Simulation summary

Calculations on 1T-platinum disulfide (+3% (10-10) biaxial strain, out-of-plane dimension fixed) with DFT (LDA) yield a calculated band gap of 0.00 eV. When unstrained PtS2 (P-3m1) is measured, the band gap is 0.95 eV (layer-type structure). With DFT-PBEsol, we obtain for SrV2O6 (C2/m) (+0.8% biaxial strain in the (010) plane) a volume of 13.0 Å³ per atom. Experiment gives unstrained SrV2O6 (Pnma) a volume of 12.49 Å³/atom (diffraction). Calculations on RhAsSe (P213) with r2SCAN+SOC yield an energy of formation of -0.67 eV per atom. With vdW-DF-C09, we obtain for NbCu3Se3Te (R3m) a calculated band gap of 1.12 eV.